compound; space group; method; mean atomic volume [Å3/atom]; experimental value
Au2 Ca1 Ge1 S2 Se2; C2; PBEsol; 24.1; -
O2 Si1; R32; PBEsol; 16.1; O2 Si1 (P3121): volume = 12.58 Å³/atom (diffraction)